Computed values

CoFe$_2$Mn in C2/m, -3.6% uniaxial strain along [100], other dimensions held by DFT (PBE) -> avg. NN distance r$_{NN}$ 2.374 Å, shortest Mn nearest-neighbour distance 2.369 Å, longest center-to-vertex distance in the Mn coordination polyhedron 2.460 Å
RuOS in Pmn2$_1$, -1.6% biaxial strain in the (001) plane by HSE06@PBE -> theoretical E$_g$ 2.69 eV
B3N2Sb in P63/mmc by rVV10 (remark: doubtful) -> lattice parameter c 20.15 Å
IrFe$_2$V$_3$ in Pmma by DFT (PBE) -> ΔE$_f$ -0.23 eV/atom
ordered PbHf$_{0.5}$Ti$_{0.5}$O$_3$ in Fm-3m, +2.4% uniaxial strain along [110], other dimensions held by mBJ -> average electron effective mass 1.16 m₀
STO in Amm2, on the lattice of BaTiO3 by hybrid DFT (HSE06) -> theoretical E$_g$ 3.94 eV; vs observed: unstrained SrTiO3 (cubic perovskite): band gap = 3.3 eV (stated as direct at zone centre)
Zr$_2$Cu in C2/m, -3.6% biaxial strain in the (010) plane by DFT (PBEsol) -> mean atomic volume 18.3 A^3/atom; vs observed: unstrained Zr2Cu (I4/mmm): volume = 19.33 Å³/atom (diffraction)
beta′-AgZn in Pm-3m by RPBE -> mean atomic volume 16.8 A^3/atom; vs observed: volume = 15.72 Å³/atom (diffraction)
manganese tetraboride in Pnnm, spins ferromagnetic by MS2 -> theoretical E$_g$ 0.00 eV
PdCuAgSb in F-43m by DFT (PBEsol) -> lowest ω$_{opt}$(Γ) (< 0 if imaginary) 104.5 cm^-1
half-Heusler NiErSb, -0.75% biaxial strain in the (001) plane by DFT (LDA) -> mean carrier speed at the Fermi energy 0.435 10⁵ m/s, spin polarization around the Fermi energy -93.68 %, maximum spin magnetic moment on a single atom 2.583 μ_B
BiCuS$_2$ in R-3m by SevenNet-0 (machine-learned potential) -> ΔE$_f$ -0.16 eV/atom; vs observed: BiCuS2 (Pnma): formation enthalpy = -138.2 kJ/mol (298 K, EMF)
Sn$_4$Ni$_3$Co in R3 by DFT (PBE) -> ΔE$_f$ -0.01 eV/atom
hcp cadmium, -4.5% biaxial strain in the (10-10) plane by CHGNet 0.3.0 (machine-learned potential) -> energy relative to the unstrained structure 3.753 meV atom⁻¹, average of the two in-plane principal stresses (tension taken as positive) -0.714 GPa
B2 cesium bromide by DFT (r2SCAN) (remark: doubtful) -> directionally averaged hole effective mass (harmonic mean) 1.336 m₀
bismuth tantalate in Cmmm by DFT (r2SCAN) -> ΔE$_f$ -2.27 eV/atom
trinickel silicide in Pm-3m, +3.6% biaxial strain in the (111) plane by DFT (PBEsol) -> mean carrier speed at the Fermi energy 1.642 10⁵ m/s, energy relative to the unstrained structure 35.37 meV atom⁻¹, average of the two in-plane principal stresses (tension taken as positive) 14.10 GPa
PbCd3Se4 in R3m by DFT (LDA) -> ΔE$_f$ -0.43 eV/atom
Sb2Se3 in Pnma, +0.75% uniaxial strain along [010] by PBE+D3(BJ) -> directionally averaged hole effective mass (harmonic mean) 0.404 m₀, energy relative to the unstrained structure 0.285 meV atom⁻¹, uniaxial stress (+ tensile, − compressive) 0.484 GPa
PbCdMg$_2$ in F-43m, on the lattice of Li2CdPb by DFT (PBE) -> average DOS within approximately ±0.2 eV of the Fermi level 0.368 states/eV per atom
rubidium hydroxide in Cmcm, +2% biaxial strain in the (001) plane by DFT (PBE) -> theoretical min. direct gap 2.821 eV
CTe$_3$S in Cm by MACE-MPA-0 (machine-learned potential) (remark: doubtful: it includes the strain energy of another functional's geometry) -> ΔE$_f$ 0.70 eV/atom
Hf$_5$C$_4$N in R-3m, +1.2% biaxial strain in the (0001) plane by MACE-MPA-0 (machine-learned potential) -> energy relative to the unstrained structure 6.744 meV atom⁻¹, average of the two in-plane principal stresses (tension taken as positive) 7.098 GPa
SnMn$_3$O in R-3m, on the lattice of Mn3SnC by DFT (PBE) -> avg. NN distance r$_{NN}$ 2.116 Å, mean distance d$_{avg}$ of the 6 nearest atoms from the O site 1.964 Å
ZrSnSe4, sheet, +0.5% uniaxial strain in its plane, at right angles to a shortest lattice vector by DFT (PBE) -> average DOS within approximately ±0.2 eV of the Fermi level 0.196 states/eV per atom
ordered LiTa$_{0.5}$Nb$_{0.5}$O$_3$ in Fm-3m by DFT (PBEsol) -> theoretical min. direct gap 1.941 eV
Ni$_9$MnFe$_2$ in Cmmm by MACE-MPA-0 (machine-learned potential) -> lowest ω$_{opt}$(Γ) (< 0 if imaginary) 114.2 cm^-1
Ga3B3N5Sb in P3m1 by rev-vdW-DF2 -> average DOS within approximately ±0.4 eV of the Fermi level 0.083 states/eV per atom
zirconium silicate in F-43m by DFT (PBE) (remark: doubtful) -> directionally averaged hole effective mass (harmonic mean) 2.107 m₀
PbCdSeTe in R3m, on the lattice of PbHgSeTe by PBE+D3(BJ) -> avg. NN distance r$_{NN}$ 2.810 Å, mean distance d$_{avg}$ of the 4 nearest atoms from the Cd site 2.814 Å
Ge$_3$C in C2/m by DFT (PBEsol) -> mean distance d$_{avg}$ of the 4 nearest atoms from the C site 1.871 Å
RuBC in P-6m2 by DFT (r2SCAN) (remark: not the ground state) -> net magnetic moment μ 0.48 μB/atom